Simulation summary

With PBEsol, we obtain for orthorhombic Ga6AlN3As4 (space group Imm2, no. 44) a mean atomic volume of 17 Å3/atom.
With HSE06, we obtain for trigonal Pb3Nb2TiO9 (space group P-3m1, no. 164) (same cell size and shape as Ba3Nb2TiO9) a density of states within about 0.4 eV of the Fermi energy of 0.272 states/eV per atom.
With r2SCAN, we obtain for monoclinic ScZrFeGe2 (space group C2/m, no. 12) a mean atomic volume of 17 Å3/atom.
With HSEsol, we obtain for tetragonal OsIn3 (space group P4_2/mnm, no. 136) a computed energy band gap of 0.7 eV.
Calculations on monoclinic Lu3Sc3P2As3Sb (space group Cm, no. 8) with r2SCAN (remark: doubtful: it includes the strain energy of another functional's geometry) yield a ΔH_f of -1.6 eV atom⁻¹.
With LDA (VWN), we obtain for tetragonal HfFe2In (space group P4/mmm, no. 123) (same cell size and shape as TiFe2In) a net magnetic moment μ of 0.2 μB per atom.
With r2SCAN, we obtain for CuPt (space group Pmma) a ΔH_f of -0.1 eV atom⁻¹.
With PBEsol, we obtain for B2 TiRu (space group Pm-3m) (+1.5% uniaxial strain along [111], other dimensions held) a density of states within about 0.2 eV of the Fermi energy of 0.254 states/eV per atom, a mean Fermi velocity ⟨v_F⟩ of 7.226 10⁵ m/s, a strain energy per atom of 2.858 meV/atom and a longitudinal stress in uniaxial tension (+) or compression (−) of 5.056 GPa.
With PBEsol, we obtain for monoclinic BeZnTe2 (space group Pm, no. 6) (Pm configuration, 50% heteroatomic pairs) a ΔH_f of -0.4 eV atom⁻¹.
Calculations on orthorhombic Sc8Te3Se (space group Amm2, no. 38) with HSE06 yield a computed energy band gap of 0.0 eV.
With LDA, we obtain for trigonal NaIn2LaP2 (space group P-3m1, no. 164) a density of states within about 0.2 eV of the Fermi energy of 0.661 states/eV per atom.
With r2SCAN, we obtain for ZnTiPt6 (space group P4/mmm) a density of states within about 0.2 eV of the Fermi energy of 0.636 states/eV per atom.
Calculations on cubic WCo2 (space group Fd-3m, no. 227) (NSP calculation) with PBEsol yield a mean atomic volume of 12 Å3/atom.
With PET-OMat-S (machine-learned potential), we obtain for tetragonal LuCo2Ga2 (space group I4/mmm, no. 139) a ΔH_f of -0.4 eV atom⁻¹.
Calculations on monoclinic Bi3GaS3Te3 (space group Pm, no. 6) (+2.4% biaxial strain in (001), no Poisson relaxation) with r2SCAN+rVV10 yield a mean nearest-neighbour distance of 2.687 Å, a shortest center-to-vertex distance in the Te coordination polyhedron of 2.708 Å and a longest Te–neighbour distance in the first coordination sphere of 3.076 Å.
Calculations on Mn5FeC2 (space group Pmn21) with SevenNet-l3i5 (machine-learned potential) yield a mean atomic volume of 9 Å3/atom.
Calculations on hexagonal ZrPo (space group P6_3/mmc, no. 194) with WC yield a mean atomic volume of 26 Å3/atom. In experiments on ZrPo (P63/mmc), the volume is 24.30 Å³/atom (diffraction).
Calculations on tetragonal Zr2Pd2InP (space group I-42d, no. 122) with r2SCAN yield a ΔH_f of -0.8 eV atom⁻¹.
Calculations on tetragonal Nb2Co2GaBi (space group I-42d, no. 122) with HSE06 yield a ΔH_f of -0.1 eV atom⁻¹.
Calculations on K2TeO4 (space group I4/mmm) (on the lattice of Rb2TeO4) with PBEsol yield a single-crystal elastic constant C13 of 1.46 GPa, a single-crystal elastic constant C33 of 9.00 GPa, a single-crystal elastic constant C44 of 18.13 GPa, a Poisson's ratio (Voigt–Reuss–Hill average) of 0.083, an isotropic aggregate V_P of 3.989 km s⁻¹ and a polycrystalline shear wave velocity of 2.691 km s⁻¹.
With GAM, we obtain for monoclinic Y6SiGe5 (space group C2, no. 5) (same cell size and shape as Zr6SiGe5) a computed energy band gap of 0.0 eV.
Calculations on rhombohedral Be2HgZn2Se5 (space group R3m, no. 160) (+0.75% strain applied along the [11-20] axis) with PET-OMat-S (machine-learned potential) yield a mean atomic volume of 22 Å3/atom.
Calculations on monoclinic Ni4CuAgIn6 (space group P2/m, no. 10) (+0.8% strain applied along the [100] axis) with r2SCAN yield a length of lattice vector a of 5.300 Å, a lattice parameter b of 8.851 Å, a length of lattice vector c of 5.330 Å, a mass density of 8.326 g/cc, a mean nearest-neighbour distance of 2.643 Å and a shortest center-to-vertex distance in the In coordination polyhedron of 2.634 Å.
With PBEsol, we obtain for monoclinic InAlS2 (space group C2/c, no. 15) a mean atomic volume of 23 Å3/atom.